First-principles data

Q: What does r2SCAN+rVV10 give for Zn2HgBeS3Se [Cm, monoclinic]?
A: The mean atomic volume is 20 Å3/atom.

Q: What does r2SCAN+D3(BJ)-ATM+SOC give for SnSc4SbTe2 [P2/m, monoclinic] (remark: doubtful: it includes the strain energy of another functional's geometry)?
A: The ΔE_f is -1.2 eV atom⁻¹.

Q: What does LAK give for SbTeO [I4/mmm, tetragonal]?
A: The mean atomic volume is 23 Å3/atom.

Task: estimate the r2SCAN+D3(BJ) result for C5H5NSe3 [P-1, triclinic].
Answer: calculated lowest direct bandgap 1.154 eV

Q: What does DFT-HSE06 give for ordered Cd0.5Zn0.5Se [P3m1, trigonal] (under biaxial strain of -2.4% in the (0001) plane)?
A: The calculated band gap is 1.4 eV.
When unstrained Cd0.5Zn0.5Se (alloy, F-43m) is measured, the band gap is 2.1 eV (experimental value quoted from Adachi's 2009 compilation).

Task: estimate the vdW-DF-C09 result for TaCs2Br4I2 [I4/mmm, tetragonal].
Answer: calculated band gap 0.0 eV

Q: What does DFT-r2SCAN give for Rb3NiO2 [P42/mnm] (+1.5% uniaxial strain along [110])?
A: The electronic density of states near the Fermi level (within about 0.4 eV) is 0.466 states/eV per atom, the spin polarization ratio near the Fermi energy is -99.93 %, the largest local spin magnetic moment μ_spin is 0.794 Bohr magnetons, the strain energy is 35.03 meV/atom and the uniaxial normal stress (compression negative) is 0.944 GPa.

Q: What does CHGNet 0.3.0 (machine-learned potential) give for ZrFeCo4 [F-43m] (-3.6% biaxial strain in the (001) plane)?
A: The strain energy is 19.94 meV/atom and the average in-plane stress (tensile positive) is -7.423 GPa.

Q: What does B1WC give for C10H4Cl2N2S [P-1, triclinic] (under 6 GPa)?
A: The calculated lowest direct bandgap is 1.940 eV.

Task: estimate the HSE06+D3(BJ) result for CO2 [C2/c, monoclinic] (under 1.5 GPa).
Answer: calculated lowest direct bandgap 8.417 eV

Q: What does DFT-PBEsol give for TiMn2NiO6 [R3, rhombohedral]?
A: The lowest zone-centre optic mode frequency (negative when imaginary) is 174.6 cm^-1.

Q: What does DFT-r2SCAN give for Sn2WO6 [P42/mnm, tetragonal] (remark: doubtful)?
A: The optical constant k at λ = 589 nm is 1.100.

Task: estimate the DFT-r2SCAN result for LaHfBiO6 [P312].
Answer: ΔE_f -2.7 eV atom⁻¹

Q: What does DFT-PBEsol give for VCu2AgSe4 [P-42m, tetragonal]?
A: The mean atomic volume is 23 Å3/atom.

Q: What does rMS-RPBEl give for NiMnCoFe3 [P4mm, tetragonal] (under biaxial strain of +0.8% in the (001) plane)?
A: The electronic density of states near the Fermi level (within about 0.2 eV) is 1.006 states/eV per atom, the spin polarization ratio near the Fermi energy is -40.17 % and the largest local spin magnetic moment μ_spin is 2.914 Bohr magnetons.

Task: estimate the WC result for Ga4P2AsSb [P3m1] (remark: doubtful: it includes the strain energy of another functional's geometry).
Answer: ΔE_f -0.2 eV atom⁻¹

Q: What does vdW-DF give for Pb5HgS3Te3 [P3m1]?
A: The mean atomic volume is 33 Å3/atom.

Q: What does r2SCAN+rVV10 give for HfTi2PtSe8 [P2/m] (+1.2% shear strain between [100] and [010]) (remark: doubtful: the gap is so narrow that the bands may be crossed or inverted)?
A: The calculated lowest direct bandgap is 0.063 eV.

Task: estimate the HISS result for cubic TiBaO3 [Pm-3m, cubic].
Answer: calculated lowest direct bandgap 4.039 eV
Measurements on TiBaO3 (Pm-3m) find a band gap of 3.41 eV (thermal gap from high-temperature equilibrium conductivity (above 600 C), conductivity minimum vs PO2).

Task: estimate the DFT-HSE06 result for CsCl-type CsBr (under biaxial strain of -1.6% in the (110) plane).
Answer: density ρ 4.351 g/cc, average distance from each atom to its closest neighbor 3.716 Å, shortest Cs–neighbor distance in the first coordination shell 3.716 Å, largest Cs–ligand distance in the first coordination shell 3.786 Å and ε_⊥ (normal to the (110) plane) 1.199 %
Experiment gives unstrained CsBr (Pm-3m) a density of 4.44 g/cm³ (Tl-activated scintillator).

Task: estimate the DFT-HSE06 result for MnSi [Pm-3m].
Answer: calculated band gap 0.0 eV
In experiments on MnSi (P213), the band gap is 0 eV (a metal, no gap).

Task: estimate the DFT (LDA) result for CuCo2Ti3 [P-3m1, trigonal] (remark: doubtful: it includes the strain energy of another functional's geometry).
Answer: ΔE_f -0.3 eV atom⁻¹

Q: What does DFT-PBEsol give for AlLa3Mg2O8 [Amm2, orthorhombic]?
A: The electron effective mass is 0.67 m_e.

Q: What does DFT-PBEsol give for Y4AsSb2Se [P2/m]?
A: The ΔE_f is -1.5 eV atom⁻¹.

Task: estimate the DFT-r2SCAN result for RhFeTiGe [F-43m, cubic] (in the MnFeRhGe lattice).
Answer: elastic-constant Debye temperature T_D 382.4 K

Q: What does sX-LDA give for Pb2Cd2SSe3 [Cm] (at 3 GPa)?
A: The calculated lowest direct bandgap is 1.112 eV.

Q: What does PET-OMat-S (machine-learned potential) give for Cu5Co3Ni6 [Cm]?
A: The K_0 is 179 GPa.

Task: estimate the DFT-r2SCAN result for LuYO3 [Pnma, orthorhombic] (under biaxial strain of +3% in the (100) plane, other dimensions fixed).
Answer: directional harmonic mean hole mass ⟨1/m_h*⟩⁻¹ 0.996 m_e, strain energy 22.75 meV/atom and average in-plane stress (tensile positive) 9.059 GPa

Q: What does r2SCAN+D3(BJ) give for VZr2S4Se2 [Cm, monoclinic]?
A: The ΔE_f is -1.5 eV atom⁻¹.

Q: What does DFT-HSE06 give for Mg2Ge2SbPAs2 [P1, triclinic]?
A: The mean atomic volume is 25 Å3/atom.

Q: What does r2SCAN-L give for Al2ZnSe4 [R-3m, rhombohedral] (under biaxial strain of +3% in the (0001) plane)?
A: The electron effective mass is 0.18 m_e.

Q: What does BEEF-vdW give for NiBaCl6 [R-3m, rhombohedral] (under 4 GPa)?
A: The calculated band gap is 0.0 eV.